Simulation summary

Formula  Symmetry  Method  Remark  Top optical phonon [cm-1]  expt.
FeLi6Cl8  I4/mmm, No. 139  r2SCAN+U  without LO-TO splitting  399  -
ordered Sr0.5Ca0.5AgP  P-3m1, No. 164  r2SCAN meta-GGA  without LO-TO splitting  252  -
ordered AuTe0.5S0.5  Cm, No. 8  r2SCAN+rVV10  without LO-TO splitting  315  -
Ti4YCa3O12  Pm, No. 6  r2SCAN+U  without LO-TO splitting  697  -
NbAg3Te4  P-43m, No. 215  r2SCAN+rVV10  without LO-TO splitting  234  -
BaCr2O4  Pmmn  r2SCAN+U  without LO-TO splitting  653  -
ZnSb2  P21/c  r2SCAN+rVV10  without LO-TO splitting  222  -
poitevinite (CuSO4·H2O)  -  r2SCAN meta-GGA  without LO-TO splitting  3454  -
Al2CaSiN4  Pmn21, No. 31  r2SCAN meta-GGA  without LO-TO splitting  921  -
SiSe  Imma, No. 74  r2SCAN+rVV10  has imaginary modes; without LO-TO splitting  526  -
wolframite-type NiMoO4  P2/c  r2SCAN+U  without LO-TO splitting  865  highest zone-centre phonon 852 cm⁻¹ (polycrystal, 295 K, Raman spectroscopy)
V2MgO4  I41/a, No. 88  PBEsol+U  without LO-TO splitting  659  -
UBa3TlS6  R-3c, No. 167  r2SCAN+rVV10  without LO-TO splitting  335  -
InCa  Pm-3m, No. 221  r2SCAN meta-GGA  without LO-TO splitting  156  -
NbLi4O4  I4/m, No. 87  r2SCAN meta-GGA  has imaginary modes; without LO-TO splitting  752  -
TiMn3Ba4O12  R-3m, No. 166  r2SCAN+U  without LO-TO splitting  747  -
FeCO5  P1, No. 1  r2SCAN+U+rVV10  without LO-TO splitting  1481  -
Na2C2O4N8·3H2O  C2, No. 5  r2SCAN meta-GGA  without LO-TO splitting  3701  -
PbS2C2N2  C2/c, No. 15  r2SCAN+rVV10  without LO-TO splitting  2067  highest zone-centre phonon 2034 cm⁻¹ (powder, 295 K, Raman)
AuSr2O2F  R-3m, No. 166  r2SCAN meta-GGA  has imaginary modes; without LO-TO splitting  599  -
SrMo3(BO3)4  P1  r2SCAN+U  without LO-TO splitting  1371  -
LiHo3Ge2O8F2  C2/c  r2SCAN meta-GGA  without LO-TO splitting  796  -
La2NHTe  I-4m2, No. 119  r2SCAN meta-GGA  without LO-TO splitting  1002  -
CaZn2(BO3)2  P-3  r2SCAN+rVV10  without LO-TO splitting  1262  -